Calculated properties

According to PET-OMAD-S+D3(BJ) (machine-learned potential), Au5HBr4 (I4/mmm) has a V/N of 25 Å³ per atom.
At the PET-OMAD-S (machine-learned potential) level, GaN (gallium nitride) (P6_3/mmc) shows a V/N of 10 Å³ per atom. Measurements on GaN (P63mc) find a volume of 11.52 Å³/atom (diffraction).
According to PET-OMAD-S+D3(BJ) (machine-learned potential), MgZn3O4 (P3m1) (-2.4% biaxial strain in the (0001) plane) has a V/N of 11 Å³ per atom.
At the DFT (PBE) level, Fe4Al13Si4 (F-43m) shows a V/N of 15 Å³ per atom.
According to DFT (PBEsol), NaBaCeSbO6 (F-43m) (-1.5% uniaxial strain along [111]) has a V/N of 15 Å³ per atom.
At the DFT (PBE) level, CuAu-type MgIn (+2% biaxial strain in the (110) plane) shows a V/N of 24 Å³ per atom. Measurements on unstrained MgIn (P4/mmm) find a volume of 23.03 Å³/atom (diffraction).
According to MACE-MPA-0 (machine-learned potential), Au4Zn (R-3m) (+1.2% biaxial strain in the (0001) plane) has a V/N of 18 Å³ per atom.
At the PET-OMat-S (machine-learned potential) level, LiLaVAs2 (Pmmm) shows a V/N of 20 Å³ per atom.